First-principles data

With AM05, we obtain for HfZrN₂ (P3̄m1) a DOS near EF (about ±0.2 eV) of 0.365 states/eV per atom and an average Fermi velocity of 4.136 10⁵ m/s. Calculations on FeCo₂Si (Fm3̄m) (under biaxial strain of +1% in the (001) plane) with LAK yield a largest on-site spin moment of 3.119 μB. In the lab, unstrained FeCo2Si (L2_1 full Heusler, Fm-3m) shows an ordered moment of 2.6 μB (for Fe, 300 K, XMCD at L2). With GGA-PBEsol, we obtain for Hf₃ZrO₈ (P4̄m2) an ε(0) of 60. With rVV10, we obtain for Pb₂ZrNbO₆ (P4mm) a cell volume per atom of 15 Å^3/atom. With revPBE+D3, we obtain for Ga₂PAs (F4̄3m) a relative energy E_rel (reference: R3m ordering) of -0.003 meV atom⁻¹. Calculations on ZnCr₂O₄ (zinc chromite) (Fd3̄m) with r²SCAN (remark: not the ground state) yield a cell volume per atom of 10 Å^3/atom. Experimentally, it has a volume of 10.32 Å³/atom (298 K, diffraction). Calculations on Cd₃GaN (Pm3̄m) with GGA-PBE yield a cell volume per atom of 20 Å^3/atom. With SevenNet-0 (machine-learned potential), we obtain for Ga₃AlP₄ (R3m) (+2.4% biaxial strain parallel to (0001), zero out-of-plane strain) a ΔE vs. the undeformed cell of 12.51 meV atom⁻¹ and a mean biaxial stress (tension positive) of 3.843 GPa. Calculations on 2H-SiC (P63mc) (+1% uniaxial strain along [0001]) with GGA-PBE yield a strain averaged over the two transverse directions of -0.078 %. Calculations on MgZn₂O₃ (P3m1) (P3m1-type order, 33% pairs of dissimilar atoms) with MACE-MPA-0+D3(BJ) (machine-learned potential) yield a cell volume per atom of 12 Å^3/atom. With rVV10, we obtain for InScAl₄N₆ (P3m1) a calculated band gap Eg of 1.6 eV. Calculations on rutile TiO2 (P42/mnm) (-2% biaxial strain in the (001) plane) with GGA-PBEsol yield a ΔE vs. the undeformed cell of 10.55 meV atom⁻¹ and a mean biaxial stress (tension positive) of -7.910 GPa. With HSEsol, we obtain for a nanosheet of FeScO₂Cl₂ (remark: not the ground state) a net magnetic moment μ of 0.8 μB per atom. With PBE+D3, we obtain for SnGeSi2O8 (Immm) a calculated band gap Eg of 2.6 eV. With rev-vdW-DF2, we obtain for W₃MoSe₄Te₄ (P3m1) (under biaxial strain of -3% in the (0001) plane) a calculated Eg^dir of 0.970 eV. With GGA-PBE, we obtain for a sheet of HfSe2 (on the lattice of HfS2) an ionisation energy of 5.2 eV. With r²SCAN, we obtain for SnSiO4 (P21) a theoretical density of 3.277 g/cm³, a nearest-neighbor distance averaged over all atoms of 1.669 Å, an a-axis length of 5.240 Å, a cell length b of 8.762 Å, a c-axis length of 5.275 Å and a conventional-cell β of 118.1 °. With PBEsol0, we obtain for Cu3AsS4 (Pmn21) a calculated band gap Eg of 1.7 eV. As measured, Cu3AsS4 (Pmn21) has a band gap of 1.3 eV (enargite). Calculations on AgCuNiAl (F4̄3m) with GGA-PBEsol (remark: without LO-TO splitting) yield an ω_max(Γ) of 292 cm-1. Calculations on LuRu3Si2 (P6/mmm) with GGA-PBEsol yield an elastic modulus C44 of 112.7 GPa, a Poisson's ratio (Voigt–Reuss–Hill average) of 0.312, a polycrystalline P-wave velocity of 5.796 km s⁻¹, a transverse wave speed cT in a polycrystalline solid of 3.030 km s⁻¹ and a θD from elastic constants of 405.0 K. With Stillinger-Weber (force field), we obtain for a nanosheet of MoSSe (under an in-plane biaxial strain of +1%) (remark: without LO-TO splitting) an ω_max(Γ) of 480 cm-1. Calculations on beta-MgPd₃ with GGA-PBE yield an average Fermi velocity of 3.091 10⁵ m/s, a Drude ħω_p (rms average over x, y and z) of 5.794 eV and an orientation-averaged ρλ product of 8.269 10⁻¹⁶ Ω m². With r2SCAN+D3(BJ)-ATM, we obtain for rock-salt calcium monoselenide (Fm3̄m) an average high-frequency dielectric constant of 5.114, a polarization-averaged long-wavelength refractive index of 2.261 and a double refraction (ne − no) of 0.000. Experiment gives it an electronic permittivity of 5.1 (rock-salt) and a refractive index of 2.274 (B1, at 589 nm). Calculations on TaW₃Si₈ (Cmmm) with PET-OMAD-S (machine-learned potential) yield a ΔEf of -0.5 eV per atom.